Simulation summary

Within MVS, YGaN2 (space group P-4m2) (+1% uniaxial strain along [100], other dimensions held) is found to have a calculated band gap of 1.0 eV. Within PBE0, Ge2 Si1 Sn1 Te8 (space group P4̄) is found to have a calculated band gap of 1.9 eV. Within r²SCAN+SOC, defect stannite cadmium indium telluride is found to have a calculated band gap of 0.8 eV. As measured, CdIn2Te4 (I-4) has a band gap of 1.15 eV (indirect). Ga1 In2 P3 (space group P3m1) (-2.25% biaxial (0001) strain at constant perpendicular cell length) was studied in PBEsol+D3(BJ), where its calculated band gap equals 0.8 eV. Within HISS, C2 Ge3 Pb3 (space group Pmm2) is found to have a calculated band gap of 0.0 eV. Within HSE06, Al1 As1 Ga1 Sb1 (space group Pmm2) (at a pressure of 1.5 GPa) is found to have a calculated band gap of 0.9 eV. Within TPSSh, gahnite (zinc aluminate) (-2.25% uniaxial deformation along [110]) is found to have a calculated band gap of 5.2 eV. beta-ZrSi (space group Cmcm) (+3% biaxial strain in the (010) plane) was studied in HISS, where its calculated band gap equals 0.0 eV. Measurements on unstrained ZrSi (phase not stated) find a band gap of 0 eV (metallic, no gap). Within MS-B86bl, MnP-type nickel monosilicide is found to have a calculated band gap of 0.0 eV. Experimentally, it has a band gap of 0 eV (a metal, no gap). Within HSE06, B3 Ca4 Li1 N6 (space group Im3̄m) is found to have a calculated band gap of 3.3 eV. Al1 Bi1 O3 (space group C2/m) (+1% equibiaxial strain in (001)) was studied in HSE06, where its calculated band gap equals 3.8 eV. Within HSE06, bismuth arsenate (space group Pbcn) is found to have a calculated band gap of 4.3 eV. Within HSE06, As4 Ga1 In4 P1 (space group R3m) (+4.5% equibiaxial strain in (0001)) is found to have a calculated band gap of 0.2 eV. NbCoNiSi2 (space group F222) was studied in HSE06, where its calculated band gap equals 0.0 eV. Within PBEsol, Rb1 Te2 Y1 (space group R3̄m) (lattice fixed to that of RbScTe₂) is found to have a calculated band gap of 0.7 eV. Within MS2, Cu1 In1 Sb1 (space group P3m1) (lattice fixed to that of AuInSb) is found to have a calculated band gap of 0.0 eV. Al2 P1 Sb1 (space group Pmc2₁) (ε = +2.4% along [001], all other strain components zero) was studied in HSE06, where its calculated band gap equals 1.5 eV. Within HISS+SOC, Ba2 H7 Mn1 (space group Cm) is found to have a calculated band gap of 3.6 eV. Within DD-r²SCANH, Cd1 Mg2 Se5 Zn2 (space group R3m) is found to have a calculated band gap of 2.8 eV. Within HSE06, Hf4GaAlN2 (space group P-6m2) (on the lattice of Ti4GaAlN2) is found to have a calculated band gap of 0.0 eV. RuO2 (space group P42/mnm) (+5.4% shear strain between [110] and [001]) was studied in HSE12s, where its calculated band gap equals 0.0 eV. Measurements on unstrained RuO2 (rutile, P42/mnm) find a band gap of 0 eV (metallic, no gap). Within HSE06, NaCsTa2S4 (space group P-3m1) is found to have a calculated band gap of 0.0 eV. iron metagermanate (space group Pmma) (lattice fixed to that of CuGeO₃) was studied in HLE17, where its calculated band gap equals 0.3 eV. Within HSE06, Ga3Al2PAs4 (space group R3m) is found to have a calculated band gap of 1.9 eV.